Computed values

When ZrTa3AlC5 in R3m (-2.25% uniaxial strain along [0001], other dimensions held) is calculated with LDA, the density of states within about 0.2 eV of the Fermi energy is 0.225 states/eV per atom and the uniaxial normal stress (compression negative) is -12.55 GPa.
We ran PBE+D3(BJ) on ZrCl4 in C2/c and found that its volumetric mass density is 2.804 g/cm3, its mean nearest-neighbor separation is 2.397 Å, its unit-cell parameter c is 6.253 Å, its conventional unit cell angle β is 90.27 deg and its average Zr-site bond length (6 nearest neighbors) is 2.502 Å. Experimentally, ZrCl4 (phase not stated) has a density of 2.8 g/cm³ (monoclinic).
When Pb2SbNbO6 in Amm2 is calculated with PBEsol, the volumetric mass density is 7.769 g/cm3, the mean nearest-neighbor separation is 2.065 Å, the length of lattice vector a is 8.073 Å, the b is 6.181 Å, the unit-cell parameter c is 6.212 Å and the average Nb-site bond length (4 nearest neighbors) is 1.887 Å.
When Ca2OsH6 in Fm-3m (+1% biaxial strain in the (110) plane) is calculated with MACE-MPA-0 (machine-learned potential) (remark: without LO-TO splitting), the highest Γ-point phonon frequency is 1906 cm-1.
When SiMoN2H4 in Amm2 is calculated with LDA, the computed band-gap energy is 1.27 eV.
When AlN in Fm-3m (-3% isotropic strain within the (001) plane) is calculated with PET-MAD-S 1.6+D3(BJ) (machine-learned potential) (remark: without LO-TO splitting), the highest Γ-point phonon frequency is 599 cm-1. In the lab, AlN (F-43m) shows a highest zone-centre phonon of 646 cm⁻¹ (film, infrared spectroscopic ellipsometry).
We ran HSE06 on ScIn3O6 in Cm and found that its computed direct band gap is 3.537 eV.
We ran r2SCAN on InGaAlP3 in Cm and found that its average volume per atom is 22.0 Å³/atom.
We ran PET-OMat-S (machine-learned potential) on Ag4AuCuSn2 in Amm2 and found that its lowest ω_opt(Γ) (< 0 if imaginary) is 28.58 cm-1.
When Ti2TaNbB8 in Pmmm (+3% isotropic strain within the (100) plane) is calculated with PBE, the density of states within about 0.4 eV of the Fermi energy is 0.272 states/eV per atom.
When AlB3P4 in P-43m (ε_[111] = +1.5%, uniaxial) is calculated with LDA, the average volume per atom is 13.6 Å³/atom.
We ran MACE-MPA-0 (machine-learned potential) on SnSrNb2O6 in P4/mmm and found that its C44 is 26.07 GPa, its Hill-averaged Poisson ratio is 0.373, its polycrystalline longitudinal sound velocity is 6.527 km/s, its polycrystalline shear wave velocity is 2.933 km/s and its Debye characteristic temperature from elastic data is 411.5 K.
We ran PET-MAD-S 1.6 (machine-learned potential) on SrCaSi in Pnma (+2% isotropic strain within the (001) plane) and found that its average volume per atom is 31.0 Å³/atom. Experiment gives unstrained SrCaSi (Pnma) a volume of 30.63 Å³/atom (diffraction).
We ran PBEsol on Zn5Se2Te3 in I-4m2 and found that its computed direct band gap is 0.963 eV.
We ran PBE on MnFeNi2 in Pmmm (ε_[001] = -2.4%, uniaxial) and found that its density of states within about 0.2 eV of the Fermi energy is 0.939 states/eV per atom, its spin polarisation in the vicinity of the Fermi level is -33.10 %, its largest atomic spin magnetic moment is 3.242 μB, its strain-induced change in total energy is 2.531 meV atom⁻¹ and its uniaxial normal stress (compression negative) is -2.099 GPa.
When Ti2WPdSi4 in Pm is calculated with PBE (remark: doubtful: it includes the strain energy of another functional's geometry), the formation energy is -0.36 eV per atom.
We ran PET-OMat-S (machine-learned potential) on Hf2RuNb2N5 in R3m and found that its lowest ω_opt(Γ) (< 0 if imaginary) is 67.75 cm-1.
We ran HSE06@PBE on InPS4 in I-4 (+1.5% biaxial strain in the (100) plane, other dimensions held) and found that its computed band-gap energy is 3.41 eV. Experiment gives unstrained InPS4 (I-4) a band gap of 3.44 eV.
We ran r2SCAN on Cd3Hg3Zn2Se8 in Cmm2 (remark: without LO-TO splitting) and found that its highest Γ-point phonon frequency is 210 cm-1.
When Tb2PtNi6Sn4 in R-3m is calculated with PBE, the average volume per atom is 17.9 Å³/atom.
When Ca2AsVO6 in I4/m is calculated with LDA (remark: doubtful: it includes the strain energy of another functional's geometry), the formation energy is -2.53 eV per atom.
When CaAl2ZrO6 in P4/mmm is calculated with HSE06@PBE, the computed band-gap energy is 3.66 eV.
When Ba3B2N4 in P2_12_12_1 (+2.4% isotropic strain within the (001) plane) is calculated with PBE0@PBE, the computed direct band gap is 4.550 eV.
We ran MACE-MPA-0 (machine-learned potential) on InGaSe3 in I4/mcm (remark: doubtful: it relaxed to a cell whose proportions differ from the given one's by over 8%) and found that its formation energy is -0.11 eV per atom.
We ran PBE on Nb3WSi2 in C2 and found that its average Nb-site bond length (15 nearest neighbors) is 3.016 Å.
We ran LDA on MgZnGe2O4 in Pm (Pm order with 42% unlike pairs) (remark: doubtful: it includes the strain energy of another functional's geometry) and found that its configurational energy relative to the ordered Pm structure containing 50% unlike pairs is -108.2 meV atom⁻¹.
When CrTiCN in Cm (+1.2% uniaxial strain along [010]) is calculated with PBE, the computed band-gap energy is 0.00 eV.
We ran PBE+D3(BJ) on InGaSe2 in R3m ((0001) biaxial strain, ε∥ = +2%, ε⊥ = 0) and found that its strain-induced change in total energy is 5.709 meV atom⁻¹ and its average of the two in-plane principal stresses (tension taken as positive) is 1.792 GPa.
When Gd3Pd7BC in P63/mmc is calculated with PBE+U, the formation energy is -0.47 eV per atom.
We ran EAM (force field) on Ti2Co3Al3 in P-4m2 (remark: without LO-TO splitting) and found that its highest Γ-point phonon frequency is 328 cm-1.
When CoNi3B2 in C2 (-3.6% isotropic strain within the (100) plane) is calculated with PBE, the longest B–neighbour distance in the first coordination sphere is 2.186 Å and the εzz (z normal to the (100) plane) is 4.160 %.
We ran r2SCAN on NbW3C2N2 in Pmm2 (+1% isotropic strain within the (001) plane) and found that its length of lattice vector a is 2.956 Å, its b is 5.744 Å, its unit-cell parameter c is 5.027 Å, its volumetric mass density is 13.55 g/cm3, its mean nearest-neighbor separation is 2.189 Å and its minimum first-shell coordination distance d_min of C is 2.154 Å.